First-principles data

At the DFT-LDA level, Sc$_2$GaAlO$_6$ (space group No. 187) (remark: doubtful: it includes the strain energy of another functional's geometry) shows a formation energy of -3.33 eV per atom. According to HSE06@PBE, SiGe (space group No. 119) ((001) in-plane biaxial strain of -2.4%, no out-of-plane cell relaxation) has a calculated smallest direct gap of 1.151 eV. According to PW91, Mn3Co6Ga2Si (space group I4/mmm) (remark: doubtful: it includes the strain energy of another functional's geometry) has a formation energy of -0.28 eV per atom. According to PBE+D3(BJ), calcite LuBO3 (space group R-3c) has a volume of 11.4 Å³ per atom. In the lab, LuBO3 (R-3c) shows a volume of 11.31 Å³/atom (diffraction).